First-principles data

r2SCAN meta-GGA gives Ru3Rh2Al5 (space group P2/m, monoclinic) (same cell size and shape as Ru3Ni2Al5) an electron-phonon coupling constant λ of 0.233 and a mean free path of electrons at 300 K of 15.42 nm.
DFT-LDA gives Sc2InSbTe6 (space group Cm, monoclinic) a formation energy per atom of -0.71 eV/atom.
r2SCAN meta-GGA predicts that MgAu2Sn (space group P4/mmm, tetragonal) has a volume per atom of 19.2 Å^3/atom.
GGA-PBEsol predicts that Ni3AgN (space group Pm-3m, cubic) (+3% (001) biaxial strain, out-of-plane dimension fixed) has a density of states within about 0.2 eV of the Fermi energy of 1.037 states/eV per atom, a spin polarization P close to the Fermi level of -17.53 %, a max. atomic spin moment m_s of 0.206 μB, an elastic strain energy of 27.04 meV atom⁻¹ and a mean biaxial stress (tension positive) of 12.49 GPa.
HSE06 hybrid DFT gives CuGaSn (space group Fmmm) a volume per atom of 18.4 Å^3/atom.
GGA-PBEsol gives MgScZnNi (space group F-43m, cubic) a density of states within about 0.2 eV of the Fermi energy of 0.637 states/eV per atom, an average Fermi velocity of 5.080 10⁵ m/s, a G_VRH of 42.76 GPa, a VRH Young's modulus of 110.8 GPa, a C11 of 123.9 GPa and a C12 of 73.43 GPa.
OFR2 predicts that Au2InSnSb2 (space group R3m) (remark: doubtful: it relaxed to a cell whose proportions differ from the given one's by over 8%) has a volume per atom of 25.2 Å^3/atom.
GFN1-xTB (tight binding) predicts that Ga4NAs2P (space group P3m1, trigonal) (remark: without LO-TO splitting) has a maximum zone-center phonon frequency (no LO-TO splitting) of 448 cm⁻¹.
PBEsol on HSE06 bands + spin-orbit coupling predicts that InN (space group F-43m) (-1% uniaxial strain along [110]) has an electron mobility (directional average, 300 K) of 11360 cm² V⁻¹ s⁻¹, an electron mobility μ_e in the loading direction at T = 300 K of 11760 cm² V⁻¹ s⁻¹ and an average μ_e perpendicular to the stress direction at T = 300 K of 11150 cm² V⁻¹ s⁻¹. Measurements on unstrained InN (zincblende, F-43m) find an electron mobility of 220 cm²/(V s) (300 K).
mBEEF gives AuAg4 (space group I4/m) (at 2.5 GPa) a volume per atom of 16.9 Å^3/atom.
MACE-MPA-0 (machine-learned potential) gives TiNbVW (space group F-43m, cubic) a volume per atom of 16.0 Å^3/atom.
GGA-PBEsol predicts that CsBe4P3 (space group P4/mmm, tetragonal) (remark: without LO-TO splitting) has a maximum zone-center phonon frequency (no LO-TO splitting) of 610 cm⁻¹.
PET-OMat-S+D3(BJ) (machine-learned potential) gives KNa2TlBrCl3 (space group Pm, monoclinic) a G_VRH of 11.00 GPa, a VRH Young's modulus of 28.28 GPa, a highest zone-center phonon frequency of the computed cell of 178.5 cm⁻¹, a mixing energy relative to KNa2TlCl4 and KNa2TlBr4 in the P2/m structure of 3.087 meV atom⁻¹, a VRH Poisson's ratio of 0.286 and a speed of sound (longitudinal, polycrystalline) of 3.198 km/s.
MACE-MPA-0 (machine-learned potential) predicts that AgAlGeO4 (space group I-4) (remark: without LO-TO splitting) has a maximum zone-center phonon frequency (no LO-TO splitting) of 834 cm⁻¹.
PET-MAD-S 1.6 (machine-learned potential) gives Mo4SnGeC2 (space group P-6m2, hexagonal) (remark: without LO-TO splitting) a maximum zone-center phonon frequency (no LO-TO splitting) of 576 cm⁻¹.
rVV10 predicts that Sr2TeBr2 (space group R-3m) (+1.5% uniaxial strain along [0001]) has an elastic strain energy of 0.434 meV atom⁻¹ and a σ_uniaxial (tensile > 0) of 0.249 GPa.
GLLB-SC predicts that zinc-blende BP (space group F-43m, cubic) (-2% isotropic strain within the (110) plane) has a calculated min. direct gap of 3.773 eV. In experiments on BP (F-43m), the smallest direct gap is 4.25 eV (film, photo- and electroreflectance).
GAM gives In2B2PSb3 (space group R3m) a volume per atom of 24.6 Å^3/atom.
r2SCAN+D3(BJ) predicts that CdI2-type HfS2 (uniaxial strain ∥ [1-100]: +3%) has a volume per atom of 22.6 Å^3/atom.
TM predicts that ZnSb2 (space group I4122, tetragonal) has a density of states within about 0.2 eV of the Fermi energy of 0.060 states/eV per atom.
rSCAN predicts that ordered Sr0.75Ca0.25S (space group Pm-3m, cubic) has a harmonic mean of the directional hole effective masses of 0.543 m_e.
GGA-PBEsol predicts that MgY4Se7 (space group Cm, monoclinic) has a formation energy per atom of -1.79 eV/atom.
PET-OMat-S (machine-learned potential) gives YTiRu2 (space group P4/mmm, tetragonal) a formation energy per atom of -0.46 eV/atom.
optB86b-vdW gives ordered AuBr1.5Cl0.5 (space group Pm, monoclinic) (at 2 gigapascals) a calculated band gap of 0.00 eV.